DFT results

According to Boltzmann equation in r2SCAN, MgB4 (Pnma) has a proportion of κ_L due to wave-like phonon tunnelling at room temperature (Boltzmann equation, r2SCAN) of 4.35 %, a highest-to-lowest directional ratio of lattice thermal conductivity κ_l at room temperature obtained by solving the BTE with r2SCAN force constants of 1.68, a worst-direction phonon thermal conductivity k_ph at room temperature (Boltzmann transport, r2SCAN) of 10.03 W m-1 K-1, an average phonon linewidth-to-frequency ratio at room temperature from the Boltzmann transport equation with r2SCAN of 1.12 % and an orientation-averaged phonon thermal conductivity at room temperature from r²SCAN Boltzmann transport calculations of 12.98 W m-1 K-1.
At the Boltzmann equation in the hybrid HSE06 level, GaBe2CuSe4 (I-4) (temperature: 300) shows an orientationally averaged κ_ph at room temperature from the BTE with HSE06 force constants of 14.36 W m-1 K-1, a lattice thermal conductivity along the least conductive direction at room temperature (BTE, HSE06) of 14.33 W m-1 K-1, a max/min LTC anisotropy at room temperature (DFT-HSE06 + BTE) of 1.00, a mean relative phonon linewidth at room temperature (HSE06) of 0.8 % and a coherence (tunnelling) conductivity normalised to total κ_L at room temperature (HSE06 + BTE) of 0.59 %.
At the r²SCAN level, Al4Ti2C5 (R-3m) shows a mass density of 3.64 g/cm3, an energy relative to competing phases of 74 meV atom⁻¹, a cohesive energy E_c of 6.04 eV per atom and a DOS at the Fermi level of 0.18 per eV per atom.
At the Boltzmann equation in r2SCAN+U level, Fe8MnZn3O16 (P-4m2) (remark: without scattering by spins) shows a κ_L,max/κ_L,min (r2SCAN+U, 300 K) of 1.01, a lattice thermal conductivity along the least conductive direction at room temperature (r2SCAN+U) of 18.04 W m-1 K-1 and a directionally averaged κ_L at room temperature (BTE, r2SCAN+U) of 18.10 W m-1 K-1.
According to r2SCAN+rVV10, AlNaPH (P63mc) has a total magnetic moment per atom of 0.00 μ_B/atom.
Experimentally, InSb (F-43m) has a thermal conductivity of 18 W/(m K) (1e+17 carriers per cm³, 273 K, n-type). At the HSE level, InSb (temperature: 300) shows a BTE-predicted c-direction phonon thermal conductivity κ_ph at room temperature in HSE06 of 17.11 W m-1 K-1.
According to r²SCAN, the (110) In5Li2 surface (P4/mbm) has a surface formation energy of 0.49 J m-2.
At the r2SCAN's bands fitted to HSE06's (with spin-orbit coupling) level, chalcopyrite AlCuTe2 shows a band gap used in the calculation (HSE06 with spin-orbit coupling) of 2.02 eV.
According to linear response in r2SCAN, Lu3SeS2 (P-3m1) has an electron-phonon coupling constant λ of 1.00.
According to r²SCAN, WCaBa2O6 (I4/m) has a mass density of 6.66 g/cm3, an energy relative to competing phases of -69 meV atom⁻¹ and a cohesive energy E_c of 6.19 eV per atom.
In the lab, InAgTe2 (I-42d) shows a formation enthalpy of -115.1 kJ/mol (powder, 298 K, solid-state EMF at 420-489 K). According to r2SCAN+rVV10, InAgTe2 (I-42d) has a formation enthalpy of -0.33 eV per atom.
At the r²SCAN level, RuKF6 (R-3m) shows a mass density of 3.54 g/cm3, an energy relative to competing phases of -153 meV atom⁻¹ and a cohesive energy E_c of 3.93 eV per atom.
According to the bands' velocities (r2SCAN, with PBEsol's spin-orbit correction), Hf2ZnN (Cmcm) has a r2SCAN plasma frequency of 3.37 eV.
At the r2SCAN+rVV10 level, Sn4CaTe5 (R-3m) (temperature: 300) shows a c-axis phonon thermal conductivity κ_ph at room temperature (Boltzmann transport equation, r²SCAN meta-GGA) of 0.93 W m-1 K-1.
At the r2SCAN+rVV10 level, ZnZr3O (Cmcm) shows a compression modulus of 147 GPa.
According to r2SCAN, without spin-orbit coupling, averaged at 300 K, over all directions, Ti2CaBaO6 (Amm2) has an average effective mass of holes of 1.52 m_e.
At the r²SCAN level, the (130) surface of Ti3Bi (Cmcm) shows a surface formation energy of 1.04 J m-2.
According to r2SCAN+rVV10, for the best-conducting or the mean polarisation, Pd2LiSb (Fm-3m) (remark: above a zero of ε1 at 2.37 eV that is too damped to count) has a first plasmon energy E_p (best-conducting or mean polarisation) of 14.24 eV.
According to r²SCAN, Co2FeY2 (Immm) has a max. atomic moment of 2.78 μB, a net magnetization of 0.00 T, a Fermi-level spin polarization magnitude of 0.00 % and an energy of the lowest non-ferromagnetic order relative to the ferromagnetic state of -39 meV per magnetic atom.
At the DD-r2SCANH with spin-orbit coupling level, Ga2Si2O7 (P21/c) shows a calculated electronic band gap of 7.80 eV.
At the r2SCAN0 level, orthorhombic perovskite AlScO3 shows a formation enthalpy of -3.66 eV per atom.
Experiment gives Mn2BaAs2 (I4/mmm) a band gap of 0.86 eV (single crystal, infrared transmission). According to r²SCAN, Mn2BaAs2 (I4/mmm) has a calculated electronic band gap of 0.59 eV.
According to r²SCAN, L12 Ni3Fe (Pm-3m) has a compression modulus of 210 GPa.
According to r2SCAN+rVV10, Fe5Sn (Cmmm) has a mass density of 8.39 g/cm3, an energy relative to competing phases of 80 meV atom⁻¹, a cohesive energy E_c of 4.60 eV per atom and a DOS at the Fermi level of 0.55 per eV per atom.